First-principles data

Q: What does PBEsol give for FeCoPd2P2 (P-4m2)?
A: The K0 is 212 GPa.

Q: What does PBEsol give for Am4AsP3 (Pm-3m)?
A: The K0 is 81 GPa.

Q: What does SevenNet-0 (machine-learned potential) give for ScAuAg (P4/mmm)?
A: The K0 is 101 GPa.

Task: estimate the MACE-MPA-0 (machine-learned potential) result for NbV2Cr21 (C2/m).
Answer: K0 228 GPa

Task: estimate the HSE06 result for the vanadium germanide VGe2 (P6222).
Answer: K0 160 GPa

Task: estimate the r2SCAN result for SrPo (Fm-3m).
Answer: K0 31 GPa

Q: What does LDA give for the Li-Ca-Sc compound Li3Ca2Sc3 (Amm2)?
A: The K0 is 30 GPa.

Task: estimate the PET-OMat-S (machine-learned potential) result for MnRhCoGe (F-43m).
Answer: K0 180 GPa

Q: What does PBEsol give for CsPb2Cl5 (Immm)?
A: The K0 is 25 GPa.
Measurements on CsPb2Cl5 (tetragonal layered, I4/mcm) find a bulk modulus of 13.1 GPa (single crystal, 300 K, high-pressure single-crystal X-ray diffraction).

Task: estimate the SevenNet-0 (machine-learned potential) result for the La-Rh-Al-Sn compound La3RhAl3Sn2 (P-62m).
Answer: K0 62 GPa

Q: What does EAM (force field) give for the Ti-Mo-Ni compound Ti3MoNi2 (P4/mmm) (remark: doubtful: it relaxed to a cell whose proportions differ from the given one's by over 8%)?
A: The K0 is 136 GPa.

Q: What does rev-vdW-DF2 give for the rubidium potassium rhodium chloride Rb2KRhCl6 (P-3m1)?
A: The K0 is 11 GPa.

Q: What does r2SCAN give for the hafnium zirconium manganese silicide HfZrMnSi2 (C2/m)?
A: The K0 is 168 GPa.

Task: estimate the PBEsol result for CdNiF4 (Cmmm).
Answer: K0 103 GPa

Q: What does PET-OMat-S+D3(BJ) (machine-learned potential) give for Sc2VAsO8 (I-4m2)?
A: The K0 is 153 GPa.

Task: estimate the PBEsol result for GaBP2 (Cmmm).
Answer: K0 106 GPa